Calculated properties

Q: What does DFT-r2SCAN give for Sr3Pt2Au in Cmmm?
A: The ρλ figure of merit along the worst transport axis is 24.0 ×10⁻¹⁶ Ω m².

Q: What does DFT-r2SCAN give for Sc5Bi2As2 in Cmce?
A: The D(E_F) is 0.60 per eV per atom.

Q: What does DFT-r2SCAN give for Nb4Rh5Ir in P-1?
A: The mean atoms-in-molecules (AIM) basin volume for Nb is 12.9 Å3, the mean atoms-in-molecules (AIM) basin volume for Rh is 16.5 Å3 and the mean atoms-in-molecules (AIM) basin volume for Ir is 18.7 Å3.

Q: What does DFT-r2SCAN give for BaCu2F8 in C2?
A: The nearest-neighbour Cu–F distance is 1.75 angstrom and the nearest-neighbour Ba–F distance is 2.61 angstrom.

Task: estimate the r2SCAN+rVV10 result for C9H14ClNO4 in P-1.
Answer: C44 7.4 GPa, C55 6.1 GPa, C66 5.1 GPa, C14 1.8 GPa, C15 -0.1 GPa and C16 -1.5 GPa

Q: What does DFT-r2SCAN give for Hf6InN in R-3?
A: The nearest-neighbour Hf–N distance is 2.23 angstrom and the nearest-neighbour Hf–In distance is 3.10 angstrom.

Task: estimate the r2SCAN+rVV10 result for Sr4SBr6 in P42/nmc.
Answer: electron DOS mass m_de 0.36 m_0, effective DOS N_c (T = 300 K) 5.4e+18 cm⁻³, CB1–CB2 separation 0.75 eV, m_h 23 m_0, m*_DOS,h 18 m_0 and effective density of states for holes at room temperature 1.9e+21 cm⁻³

Task: estimate the r2SCAN+rVV10 result for C13H22B2N2Zn in P-1.
Answer: C11 11.3 GPa, C12 8.5 GPa, C13 11.3 GPa, C22 19.3 GPa, C23 4.6 GPa and C33 32.8 GPa

Q: What does r2SCAN+rVV10 give for Ca6AuBi5 in Cmmm?
A: The unscreened Drude plasma energy is 4.86 eV, the smallest eigenvalue of the unscreened plasma frequency tensor is 4.17 eV, the lowest plasmon energy ħω_pl is 11.28 eV, the LSPR quality factor −ε′/ε″ (λ = 633 nm) is 0.52, the α_s (opaque sample) is 42 % and the fraction of daylight transmitted by a 10-nm-thick film is 41 %.

Task: estimate the DFT-r2SCAN result for Fe5Co3 in P2/m.
Answer: ΔE_f -0.16 eV/atom

Task: estimate the r2SCAN + spin-orbit coupling result for KPb2BiCl8 in P2/m.
Answer: r2SCAN+SOC band gap 2.30 eV

As measured, Mn2B (I4/mcm) has a volume of 9.29 Å³/atom (diffraction).
Task: estimate the DFT-r2SCAN result for tetragonal Mn2B in I4/mcm.
Answer: mean atomic volume 9.2 A^3/atom

Q: What does DFT-r2SCAN give for bcc indium?
A: The average Bader charge of In is 0.00 e.

Task: estimate the r2SCAN+rVV10 result for ZrSnCl6 in R-3.
Answer: distance to the convex hull 17 meV per atom, cohesive energy per atom 3.96 eV/atom, density ρ 3.25 g/cm^3 and E_form (SOC) -1.787 eV/atom

Q: What does DFT-r2SCAN give for AlCr2S4 in Fd-3m?
A: The ε_2^inter(0.5 eV) is 23, the ε_2^inter(0.75 eV) is 10, the ε_2^inter(1 eV) is 1.3, the ε_2^inter(1.25 eV) is 0.19, the ε_2^inter(1.5 eV) is 0.07 and the ε_2^inter(2 eV) is 1.6.

Q: What does DFT-r2SCAN give for Cu3SeS in Ama2?
A: The average Bader charge of Cu is 0.48 e, the average Bader charge of Se is -0.64 e and the average Bader charge of S is -0.81 e.

Q: What does r2SCAN+rVV10 give for Sb6O5F8 in P1?
A: The nearest-neighbour Sb–F distance is 1.93 angstrom and the nearest-neighbour Sb–O distance is 1.94 angstrom.

Q: What does r2SCAN+rVV10 give for AcSbOSe2 in P4/nmm?
A: The energy spacing of the two uppermost valence bands is 0.00 eV.

Q: What does r2SCAN+rVV10 give for Cu3Bi in P-3m1?
A: The copper 3d density of states at the Fermi energy per eV per copper atom is 0.13, the bismuth 6s density of states at the Fermi energy per eV per bismuth atom is 0.020 and the bismuth 6p density of states at the Fermi energy per eV per bismuth atom is 0.78.

Task: estimate the r2SCAN+rVV10 result for C30H22Co2N4O10 in P-1.
Answer: mean atoms-in-molecules (AIM) basin volume for N 12.5 Å3, mean atoms-in-molecules (AIM) basin volume for H 5.4 Å3, mean atoms-in-molecules (AIM) basin volume for Co 9.8 Å3, mean atoms-in-molecules (AIM) basin volume for C 9.3 Å3 and mean atoms-in-molecules (AIM) basin volume for O 16.3 Å3

Task: estimate the DFT-r2SCAN result for LiLa2Ni4Si3 in P-4m2.
Answer: main component V_zz of the EFG tensor at Li 0.18 ×10²¹ V/m², (V_xx − V_yy)/V_zz at the Li site 0.00, Li quadrupolar coupling constant C_Q (absolute value) 0.178 MHz, highest Li NQR frequency 0.089 MHz, main component V_zz of the EFG tensor at La -10.2 ×10²¹ V/m² and (V_xx − V_yy)/V_zz at the La site 0.33

Q: What does DFT-r2SCAN give for TaVGaC in P63mc?
A: The average interband contribution to Im(ε) in the 800–2500 nm range is 28.

Q: What does DFT-r2SCAN give for Mo2Fe3Ni in P63/mmc?
A: The ΔE_f is 0.11 eV/atom.

Task: estimate the DFT-r2SCAN result for LuPdAs in P-62m.
Answer: intraband plasma frequency 1.38 eV, v_F,rms 3.72 ×10⁵ m/s, ρ·λ 103 ×10⁻¹⁶ Ω m², minimum plasma energy ħω_p 1.11 eV, maximum Drude plasma frequency 1.80 eV and ρλ product along the best axis 62.5 ×10⁻¹⁶ Ω m²

Task: estimate the DFT-r2SCAN result for TiV2Al2 in P4/mbm.
Answer: titanium 3d density of states at the Fermi energy per eV per titanium atom 0.83, vanadium 3d density of states at the Fermi energy per eV per vanadium atom 0.90 and aluminum 3p density of states at the Fermi energy per eV per aluminum atom 0.11

Task: estimate the DFT-r2SCAN result for YAu2GaAl in P4/nmm.
Answer: ρλ figure of merit along the worst transport axis 21.0 ×10⁻¹⁶ Ω m²

Q: What does DFT-r2SCAN give for TaW8Mo3 in C2/m?
A: The modulus of rigidity (G) is 144 GPa, the modulus of elasticity in tension is 372 GPa, the Poisson's ratio is 0.29, the density ρ is 16.8 g/cm^3, the inverse volume compressibility is 298 GPa and the universal anisotropy index (5G_V/G_R + K_V/K_R − 6) is 0.08.

Q: What does r2SCAN+rVV10 give for Ti4OS8Cl6 in C2/c?
A: The number of 3d electrons per titanium atom in filled states is 2.4, the DOS-weighted average of E − E_VBM over occupied Ti 3d states is -2.35 eV, the number of 2p electrons per oxygen atom in filled states is 4.9, the DOS-weighted average of E − E_VBM over occupied O 2p states is -4.92 eV, the number of 3p electrons per sulfur atom in filled states is 4.1 and the DOS-weighted average of E − E_VBM over occupied S 3p states is -2.73 eV.

Q: What does DFT-r2SCAN give for CaMgNiGe2 in I-4m2?
A: The mean atomic volume is 18.5 A^3/atom.

Q: What does DFT-r2SCAN give for Sc2Ni2Cu in C2/c?
A: The Re(ε) at 633 nm is -2.2 and the Im(ε) at 633 nm is 20.

Task: estimate the DFT-r2SCAN result for Ti3MoAl2 in P-3m1.
Answer: bulk elastic modulus 146 GPa

Q: What does DFT-r2SCAN give for FeRh2Cu in Fm-3m?
A: The normalized volume derivative of the magnetic moment, (V/M)(dM/dV) is 0.68 and the inverse volume compressibility is 211 GPa.